Crystal & Symmetry & Case & experiment & Functional & Remark & Theoretical band gap E_g [eV] \\
\hline
(0 1 0)-oriented Mg2CdS2Se surface & Cmc2_1 & t_film = 3.6 Å & - & HSE06 & - & 3.96 \\
(1 1 0)-oriented TaPd5Al4 surface & P4/mmm & t_film = 4.2 Å & - & PBEsol & - & 0.00 \\
(0 1 0)-oriented MgTe surface & Pmmn & t_film = 14.0 Å & bulk MgTe (F-43m): band gap 3.6 eV & HISS+SOC & - & 3.39 \\
TiCoPtGa & - & film, in (100) orientation,, thickness ≈ 10 Å, Pb substituted for the outermost Ga & - & HSE06 & - & 0.00 \\
(0 1 0)-oriented HgSbTeI surface & Cm & t_film = 6.4 Å & - & revTPSS & - & 1.02 \\
AsP & P3m1 & sheet, 4 layers & bulk AsP (alloy, Cmce): band gap 0.23 eV (FTIR absorption) & HSE06+D3(BJ) & - & 0.51 \\
HfTi5Te18 & P1 & - & - & HSE06+D3(BJ) & - & 0.00 \\
ZrMoSi & Pnma & (010) surface, 7.0 Å film & - & vdW-DF-C09 & - & 0.00 \\
Ca2PBr & R-3m & - & - & HSE06 & - & 2.28 \\
(1 1 0)-oriented PdAg2GaF6 surface & P-1 & t_film = 12.9 Å & - & PBEsol & - & 0.00 \\
Ta2NbP & - & film, in (010) orientation,, ca. 14 Å thick, in the ordered crystal's own setting, outermost Nb sites occupied by Zr & - & HSE06 & - & 0.00 \\
Mo12Sn3Pb & Fm-3 & - & - & PBEsol & - & 0.00 \\
rock salt CdS & - & - & CdS (phase not stated): band gap 2.4 eV (bulk macrocrystals) & HSE06 & - & 1.23 \\
PuZn2 & Fd-3m & - & - & HSE06 & - & 0.00 \\
RbCdInBr6 & P312 & - & - & DD-RSH-CAM & - & 5.39 \\
BaAu6Ge & R-3m & - & - & HSE06 & - & 0.00 \\
Ba4Bi2O & I4mm & (100) surface, 10.4 Å film & - & HSE06 & doubtful: the cells may differ in a second way, such as a distortion that only some of them made, so their differences needn't come from the stated change & 0.60 \\
ScRhCu2 & I4/mmm & - & - & HSEsol & - & 0.00 \\
ZrTeS2 & Pm & - & - & HSE06+D3(BJ) & - & 0.00 \\
Mo3WO12 & Cm & - & - & rev-vdW-DF2 & - & 1.54 \\
GdZnPO & R-3m & - & - & PBEsol+SOC & - & 0.38 \\
(1 0 0)-oriented Be4CdTe5 surface & I-4m2 & t_film = 8.1 Å & - & N12 & - & 1.52 \\
BaLa2O2 & I4/mmm & - & - & HSE06 & - & 0.00 \\
Ag2CuInS4 & I-4 & (100) surface, 5.6 Å film & - & PBEsol & - & 0.99 \\
Pd2AsSe & P2_1/c & - & - & AM05 & - & 0.00 \\
(0 0 1)-oriented CrNi2 surface & I4/mmm & t_film = 21.3 Å & - & HISS & - & 0.00 \\
HfPd2Si2 & I4/mmm & (100) surface, 3.9 Å film & - & WC & - & 0.00 \\
TbScGe & - & film, in (001) orientation,, thickness ≈ 8 Å, Y substituted for the outermost Tb & - & HSE06 & - & 0.00 \\
(1 1 0)-oriented MgAuSb surface & F-43m & t_film = 11.4 Å & - & HSE06 & - & 0.00 \\
VWGeSi3 & P4mm & (110) surface, 4.5 Å film & - & PBEsol & - & 0.00 \\
pyroxene-type BiGaO3 & - & - & - & HSE06 & - & 3.12 \\
Nb8V2Mo & C2/m & - & - & HSE06 & - & 0.00 \\